First-principles data

Task: estimate the G0W0 with spin-orbit coupling result for tetragonal Ag<sub>2</sub>PdCl<sub>4</sub> [P4/ncc].
Answer: calculated VBM–CBM gap 2.53 eV

Q: What does HSE06 hybrid DFT give for tetragonal La<sub>2</sub>TiWO<sub>7</sub>Cl<sub>2</sub> [P4<sub>2</sub>/m]?
A: The calculated VBM–CBM gap is 3.55 eV.

Q: What does DFT (PBEsol) give for triclinic Zr<sub>24</sub>AsO<sub>47</sub> [P1]?
A: The calculated VBM–CBM gap is 0.57 eV.

Q: What does HSE06 hybrid DFT give for orthorhombic Cs<sub>5</sub>SbO<sub>5</sub> [Pna2<sub>1</sub>]?
A: The calculated VBM–CBM gap is 2.30 eV.

Q: What does HSE06 hybrid DFT give for tetragonal Sr<sub>4</sub>AcAsSe<sub>4</sub> [I4/mmm]?
A: The calculated VBM–CBM gap is 0.92 eV.

Task: estimate the r2SCAN+U result for monoclinic Sr<sub>39</sub>LaCu<sub>15</sub>HgO<sub>64</sub> [C2].
Answer: calculated VBM–CBM gap 0.21 eV

Q: What does r2SCAN+rVV10 give for π-SnSe [P2<sub>1</sub>3]?
A: The calculated VBM–CBM gap is 1.36 eV.
In experiments on SnSe (cubic pi-SnS type, 64 atoms per cell, P213), the band gap is 1.28 eV (nanostructure, UV-vis-NIR absorption).

Task: estimate the HSE06 hybrid DFT result for rhombohedral BiInSe<sub>3</sub> [R3m].
Answer: calculated VBM–CBM gap 1.48 eV
In the lab, BiInSe3 (alloy, R-3m) shows a band gap of 0.85 eV (film, optical).

Task: estimate the r2SCAN0 result for ScAlO3 perovskite [Pnma].
Answer: calculated VBM–CBM gap 7.77 eV

Task: estimate the HSE06 hybrid DFT result for tetragonal Na<sub>2</sub>LiAl<sub>2</sub>(PO<sub>4</sub>)<sub>3</sub> [I4<sub>1</sub>/acd].
Answer: calculated VBM–CBM gap 7.69 eV

Q: What does HSE06 hybrid DFT give for NaSbO2(OH)2 [P21/c]?
A: The calculated VBM–CBM gap is 3.81 eV.

Task: estimate the r2SCAN meta-GGA result for SrZnSi [I41md].
Answer: calculated VBM–CBM gap 0.00 eV

Task: estimate the r2SCAN+rVV10 result for CaNiAl2 [Cmcm].
Answer: calculated VBM–CBM gap 0.00 eV

Task: estimate the HSE06 hybrid DFT result for tetragonal Li<sub>3</sub>Rh<sub>4</sub>AgCd<sub>4</sub>Sn<sub>4</sub> [P-42m].
Answer: calculated VBM–CBM gap 0.00 eV

Task: estimate the HSE06 hybrid DFT result for Bi2Zn3S6 [I-43m].
Answer: calculated VBM–CBM gap 3.27 eV

Task: estimate the DFT (PBEsol) result for langasite-type Sr<sub>3</sub>Ga<sub>2</sub>Ge<sub>4</sub>O<sub>14</sub>.
Answer: calculated VBM–CBM gap 2.71 eV